First-principles data

Measurements on Ba2YbTaO6 (Fm-3m) find a = 8.39 Å (diffraction). With BLYP, we obtain for Ba2YbTaO6 (Fm-3m) a lattice constant a of 8.559 Å.
With vdW-DF-cx, we obtain for LiLuF4 (I41/a) an elastic constant C33 of 170 GPa, an elastic constant C44 of 39.4 GPa and an elastic constant C66 of 19.5 GPa.
In experiments on NiFe2O4 (Fd-3m), the bulk modulus is 198.2 GPa. With optB88-vdW, we obtain for inverse spinel nickel ferrite (No. 74) a bulk modulus of 179 GPa.
When ZrAg (P4/nmm) is measured, a = 3.471, c = 6.603 Å (B11). With r2SCAN-L, we obtain for gamma-CuTi-type ZrAg a lattice constant a of 3.486 Å and a lattice constant c of 6.653 Å.
In the lab, Ni3Al (Pm-3m) shows an ordered moment of 0.075 μB (cubic Cu3Au type (L1_2), for Ni, magnetisation). With r2SCAN+D4, we obtain for γ′-trinickel aluminide a spin moment of Ni of 0.36 μB.
Measurements on Dy3Ga5O12 (Ia-3d) find a static permittivity of 12.15 (ceramic, at 14.6 GHz). Calculations on Dy3Ga5O12 (Ia-3d) with GGA-PBE yield a static dielectric constant of 14.4.
Experiment gives Nb3Br8 (R-3m) a volume of 25.64 Å³/atom (diffraction). With vdW-DF2, we obtain for β-triniobium octabromide a volume of 28.7 Å³ per atom.
Experiment gives LaNbO4 (C2/c) a = 7.358, b = 11.538, c = 5.213 Å (single crystal, single-crystal X-ray diffraction, on the paper's own axes). Calculations on fergusonite lanthanum niobate (No. 15) with r2SCAN+D3 yield a lattice constant a of 7.338 Å, a lattice constant b of 11.490 Å, a lattice constant c of 5.202 Å and a cell angle β of 130.95 degrees.
With rVV10, we obtain for LiCAF (LiCAF) a bulk modulus of 73 GPa.
Calculations on RbCuZrS3 (Cmcm) with rev-vdW-DF2 yield a formation energy of -1.37 eV per atom.
With vdW-DF-cx, we obtain for L12 ScAl3 (Pm-3m) an elastic constant C33 of 187 GPa, an elastic constant C44 of 73.5 GPa and an elastic constant C66 of 73.5 GPa.
Experiment gives BeTe (F-43m) an electronic permittivity of 6.9. Calculations on zinc-blende beryllium telluride with GGA-PBE yield an electronic permittivity of 7.41.
Calculations on scheelite YLF with MS2 yield a formation energy of -3.76 eV per atom.
In experiments on Y3Al5O12 (Ia-3d), the band gap is 6.5 eV (garnet, 298 K). Calculations on YAG (YAG) (No. 230) with vdW-DF3-opt2 yield a computed band gap of 4.53 eV.
Measurements on Sn (Fd-3m) find a bulk modulus of 43 GPa (diamond cubic (alpha)). With vdW-DF2, we obtain for gray tin (tin) a bulk modulus of 27 GPa.
Calculations on orthorhombic barium mercury sulfide (BaHgS2) (No. 26) with r2SCAN+rVV10, corrected for spin-orbit coupling yield a computed least direct gap of 1.47 eV.